formula	symmetry	system	theory	remark	result	observed
BiSc6S4	Cmcm	(130) surface	r²SCAN	on (130), next to Sc	r2SCAN energy of H2 fragments coadsorbed on neighboring sites -1.08 eV	-
lanthanum mercury oxide La3HgO	Imma	-	r²SCAN+rVV10	-	elastic shear modulus 29 GPa; Young's modulus E 76 GPa	-
La7YCu16O32	C2	-	HSE06	-	formation enthalpy -1.7 eV atom⁻¹	-
Ca2Ga3 intermetallic	Fdd2	-	r²SCAN	-	elastic shear modulus 34 GPa; Young's modulus E 83 GPa	-
vanadium oxide V12O29	C2/m	-	r²SCAN+U	-	mean atomic volume 12 Å³ per atom	-
Al2Ba4NaB8O18Cl3	P42nm	-	r²SCAN	-	mass per unit volume 3.66 g/cm^3; energy relative to the most stable decomposition products -14 meV/atom; cohesive energy per atom 6.28 eV atom⁻¹	-
thallium antimonide TlSb	C2/m	-	r²SCAN+rVV10	-	mean atomic volume 32 Å³ per atom	TlSb (Pm-3m): volume = 28.76 Å³/atom (diffraction)
barium lanthanum indium oxide BaLaInO4	Pca21	-	HSE06	-	computed smallest direct band-gap energy E_g,dir 4.16 eV	-
Sc3Ni2Ir intermetallic	P-3m1	(01-13) facet	r²SCAN+rVV10	-	work function 3.7 eV	-
Cu3PTe4	I-42m	neutral Cu vacancy, Cu-rich	r²SCAN+rVV10	-	E_form 0.1 eV	-
rubidium sodium palladium antimonide RbNaPdSb2	Cmcm	-	r²SCAN+rVV10	-	mean atomic volume 30 Å³ per atom	-
magnesium molybdenum oxide Mg3MoO6	R3	-	G0W0 with the Bethe-Salpeter equation (from r²SCAN)	estimated for the indirect exciton, with the direct one at 3.32 eV	computed G0W0+BSE optical gap 3.14 eV	-
wurtzite MgTe	P63mc	(10-10) facet	r²SCAN+rVV10	-	surface energy 0.4 J/m²	-
yttrium zirconium nitride YZrN2	R-3m	-	PBEsol	-	net magnetization 0.0 μ_B/atom	-
Hf3Al2 intermetallic	P42/mnm	-	r²SCAN+rVV10	-	elastic shear modulus 77 GPa; Young's modulus E 192 GPa	-
rock-salt SrO	Fm-3m	-	r²SCAN	-	formation enthalpy -3.0 eV atom⁻¹	formation enthalpy = -592 kJ/mol (298 K)
As2Te2Se	R-3m	-	rev-vdW-DF2	-	mean atomic volume 27 Å³ per atom	-
terbium bismuth selenide TbBiSe3	R3m	-	HSE06	4f levels left out	computed energy band gap 1.6 eV	-
MnSn7Nb8O28	C2	-	r²SCANh	-	computed energy band gap 2.9 eV	-
lead titanium oxide Pb5Ti5O14	P1	-	r²SCAN+U	-	elastic shear modulus 33 GPa; Young's modulus E 83 GPa	-
LaTaO4	Cmc21	-	r²SCAN	-	mass per unit volume 7.76 g/cm^3; energy relative to the most stable decomposition products -49 meV/atom; cohesive energy per atom 7.39 eV atom⁻¹	-
CoTe7Se8O32	P1	-	r²SCAN	-	mass per unit volume 4.64 g/cm^3; energy relative to the most stable decomposition products 36 meV/atom; cohesive energy per atom 3.62 eV atom⁻¹	-
beta-MoSi2	P6222	-	r²SCAN	-	formation enthalpy -0.4 eV atom⁻¹	MoSi2 (I4/mmm): formation enthalpy = -137.1 kJ/mol (298 K, combustion calorimetry)
magnesium ruthenium oxide MgRuO4	P2/c	Zn interstitial defect (Zn_i)	r²SCAN	with one Mg atom pushed out of its site, may include the filling of a band	binding energy of a single interstitial Zn atom 2.19 eV; intercalation voltage for one added Zn atom 1.09 V	-
manganese rhodium germanide MnRhGe	Ima2	(110) facet	r²SCAN	-	work function 4.3 eV	-
fergusonite LuNbO4	C2/c	V on Nb's site	the study of a defect (r²SCAN, along one configuration coordinate)	-	full width at half-maximum (FWHM) of the defect-related PL band at 300 K 0.69 eV; total Huang-Rhys (HR) factor of the defect centre 13.6	-
YMgAl intermetallic	P-62m	-	r²SCAN	-	mass per unit volume 3.27 g/cm^3; energy relative to the most stable decomposition products -18 meV/atom; cohesive energy per atom 3.51 eV atom⁻¹; electronic density of states at the Fermi level N(E_F) 0.16 per eV per atom	-
strontium cerium titanium oxide Sr2CeTi2O7	I4/mmm	-	r²SCAN+rVV10	-	elongation of the equilibrium crystal shape 1; equilibrium morphology flatness 1.34; Wulff area fraction of the main facet family 37 %; weighted surface energy of the Wulff shape 1.24 J/m²; formation energy of a 5 nm nanoparticle -3.334 eV atom⁻¹; Wadell sphericity of the Wulff polyhedron 0.90	-
Sc10C3Bi4	I4/mmm	-	r²SCAN	-	elastic shear modulus 53 GPa; Young's modulus E 132 GPa	-
Hf2CuSi4	Cmcm	(150) surface	r²SCAN	-	work function 4.6 eV	-
MgCu7Al5 intermetallic	Imm2	-	r²SCAN	-	bulk elastic modulus 122 GPa	-
DyYFe4	F-43m	-	r²SCAN	4f moments left out	net magnetization 1.3 μ_B/atom	-